DFT results

[G₀W₀@HSE06] chalcopyrite ZnGeP₂ (I4̄2d, no. 122): lowest direct QP gap from one-shot GW starting from HSE06 = 2.24 eV, smallest vertical gap relative to the band gap Eg, both from HSE06-based G₀W₀ = 0.10 eV; vs experiment: smallest direct gap = 2.37 eV (chalcopyrite, 298 K)
[G₀W₀@HSE06] AlNb₃O₉ (C2/c, no. 15): lowest direct QP gap from one-shot GW starting from HSE06 = 6.23 eV, smallest vertical gap relative to the band gap Eg, both from HSE06-based G₀W₀ = 0.00 eV
[G₀W₀@HSE06] Rb₂W₂O₇ (C2/c, no. 15), start: HSE06: lowest direct QP gap from one-shot GW starting from HSE06 = 7.97 eV, smallest vertical gap relative to the band gap Eg, both from HSE06-based G₀W₀ = 0.07 eV
[G₀W₀@HSE06] PbPr₂Ge₂S₈ (Cc, no. 9) (remark: 4f levels left out): lowest direct QP gap from one-shot GW starting from HSE06 = 3.75 eV, smallest vertical gap relative to the band gap Eg, both from HSE06-based G₀W₀ = 0.12 eV
[G₀W₀@HSE06] AgZn₂AlS₄ (I4̄2m, no. 121): lowest direct QP gap from one-shot GW starting from HSE06 = 3.66 eV, smallest vertical gap relative to the band gap Eg, both from HSE06-based G₀W₀ = 0.00 eV
[G₀W₀@HSE06] ordered Mg₀.₅Cd₀.₅Se (P4̄m2, no. 115): lowest direct QP gap from one-shot GW starting from HSE06 = 3.27 eV, smallest vertical gap relative to the band gap Eg, both from HSE06-based G₀W₀ = 0.00 eV
[G₀W₀@HSE06] Al₄SnO₇ (Pmn2₁, no. 31): lowest direct QP gap from one-shot GW starting from HSE06 = 6.87 eV, smallest vertical gap relative to the band gap Eg, both from HSE06-based G₀W₀ = 0.44 eV
[G₀W₀@HSE06] Cd₃BeTe₄ (I4̄2m, no. 121): lowest direct QP gap from one-shot GW starting from HSE06 = 2.50 eV, smallest vertical gap relative to the band gap Eg, both from HSE06-based G₀W₀ = 0.00 eV
[G₀W₀@HSE06] Mg₂V₂O₇ (C2/c, no. 15), start: HSE06: lowest direct QP gap from one-shot GW starting from HSE06 = 6.15 eV, smallest vertical gap relative to the band gap Eg, both from HSE06-based G₀W₀ = 0.11 eV
[G₀W₀@HSE06] Ca4N2S (Pnma), start: HSE06: lowest direct QP gap from one-shot GW starting from HSE06 = 3.45 eV, smallest vertical gap relative to the band gap Eg, both from HSE06-based G₀W₀ = 0.00 eV
[G₀W₀@HSE06] Cs₂Pb₂O₃ (I2₁3, no. 199): lowest direct QP gap from one-shot GW starting from HSE06 = 3.37 eV, smallest vertical gap relative to the band gap Eg, both from HSE06-based G₀W₀ = 0.00 eV
[G₀W₀@HSE06] Tl₃PmSe₃ (P2₁/m, no. 11) (remark: 4f levels left out): lowest direct QP gap from one-shot GW starting from HSE06 = 2.41 eV, smallest vertical gap relative to the band gap Eg, both from HSE06-based G₀W₀ = 0.47 eV
[G₀W₀@HSE06] Sr₃AlN₃ (P6₃/m, no. 176): lowest direct QP gap from one-shot GW starting from HSE06 = 1.81 eV, smallest vertical gap relative to the band gap Eg, both from HSE06-based G₀W₀ = 0.02 eV
[G₀W₀@HSE06] MgGa2GeN4 (I-42m): lowest direct QP gap from one-shot GW starting from HSE06 = 4.09 eV, smallest vertical gap relative to the band gap Eg, both from HSE06-based G₀W₀ = 0.00 eV
[G₀W₀@HSE06] beta-Ga₂Se₃ (Cc, no. 9): lowest direct QP gap from one-shot GW starting from HSE06 = 2.65 eV, smallest vertical gap relative to the band gap Eg, both from HSE06-based G₀W₀ = 0.00 eV; vs experiment: band gap = 1.98 eV (β, 300 K, electrical)
[G₀W₀@HSE06] ordered Mg₀.₂₅Cd₀.₂₅Zn₀.₅S (I4̄2m, no. 121): lowest direct QP gap from one-shot GW starting from HSE06 = 3.92 eV, smallest vertical gap relative to the band gap Eg, both from HSE06-based G₀W₀ = 0.00 eV
[G₀W₀@HSE06] LaNb₇O₁₂ (P2₁/c, no. 14): lowest direct QP gap from one-shot GW starting from HSE06 = 1.17 eV, smallest vertical gap relative to the band gap Eg, both from HSE06-based G₀W₀ = 0.00 eV
[G₀W₀@HSE06] InGeSe3 (R-3): lowest direct QP gap from one-shot GW starting from HSE06 = 2.13 eV, smallest vertical gap relative to the band gap Eg, both from HSE06-based G₀W₀ = 0.38 eV
[G₀W₀@HSE06] CaIn₂P₂ (P6₃/mmc, no. 194): lowest direct QP gap from one-shot GW starting from HSE06 = 1.52 eV, smallest vertical gap relative to the band gap Eg, both from HSE06-based G₀W₀ = 0.12 eV
[G₀W₀@HSE06] ZnCN₂ (I4̄2d, no. 122): lowest direct QP gap from one-shot GW starting from HSE06 = 6.40 eV, smallest vertical gap relative to the band gap Eg, both from HSE06-based G₀W₀ = 0.36 eV
[G₀W₀@HSE06] ZnInAsS (R3m): lowest direct QP gap from one-shot GW starting from HSE06 = 1.35 eV, smallest vertical gap relative to the band gap Eg, both from HSE06-based G₀W₀ = 0.00 eV
[G₀W₀@HSE06] ordered AlSb₀.₅P₀.₅ (I4̄2d, no. 122): lowest direct QP gap from one-shot GW starting from HSE06 = 2.17 eV, smallest vertical gap relative to the band gap Eg, both from HSE06-based G₀W₀ = 0.00 eV
[G₀W₀@HSE06] HgGa₂Se₃ (P2₁/m, no. 11): lowest direct QP gap from one-shot GW starting from HSE06 = 2.74 eV, smallest vertical gap relative to the band gap Eg, both from HSE06-based G₀W₀ = 0.00 eV
[G₀W₀@HSE06] Y₂Cl₃ (C2/m, no. 12): lowest direct QP gap from one-shot GW starting from HSE06 = 1.79 eV, smallest vertical gap relative to the band gap Eg, both from HSE06-based G₀W₀ = 0.13 eV; vs experiment: optical gap = 1.14 eV (at room temperature, from optical reflectance, on a pressed powder)
[G₀W₀@HSE06] LaZrTa₃O₁₁ (C2, no. 5): lowest direct QP gap from one-shot GW starting from HSE06 = 5.85 eV, smallest vertical gap relative to the band gap Eg, both from HSE06-based G₀W₀ = 0.11 eV
[G₀W₀@HSE06] Ca₃AlN₃ (P2₁/c, no. 14): lowest direct QP gap from one-shot GW starting from HSE06 = 4.29 eV, smallest vertical gap relative to the band gap Eg, both from HSE06-based G₀W₀ = 0.13 eV
[G₀W₀@HSE06] TeSe₃O₉ (Cc, no. 9): lowest direct QP gap from one-shot GW starting from HSE06 = 4.82 eV, smallest vertical gap relative to the band gap Eg, both from HSE06-based G₀W₀ = 0.05 eV
[G₀W₀@HSE06] Y(NO₃)₃ (R3, no. 146): lowest direct QP gap from one-shot GW starting from HSE06 = 8.80 eV, smallest vertical gap relative to the band gap Eg, both from HSE06-based G₀W₀ = 0.01 eV
[G₀W₀@HSE06] La₂Si₃O₉ (P6₃/m, no. 176): lowest direct QP gap from one-shot GW starting from HSE06 = 7.88 eV, smallest vertical gap relative to the band gap Eg, both from HSE06-based G₀W₀ = 0.28 eV
[G₀W₀@HSE06] zinc-blende InP (F4̄3m, no. 216): lowest direct QP gap from one-shot GW starting from HSE06 = 1.59 eV, smallest vertical gap relative to the band gap Eg, both from HSE06-based G₀W₀ = 0.00 eV; vs experiment: band gap = 1.35 eV (300 K)
[G₀W₀@HSE06] ZnInAsSe (R3m): lowest direct QP gap from one-shot GW starting from HSE06 = 1.39 eV, smallest vertical gap relative to the band gap Eg, both from HSE06-based G₀W₀ = 0.00 eV
[G₀W₀@HSE06] Sr₂Sc₂O₅ (Ima2, no. 46): lowest direct QP gap from one-shot GW starting from HSE06 = 5.73 eV, smallest vertical gap relative to the band gap Eg, both from HSE06-based G₀W₀ = 0.00 eV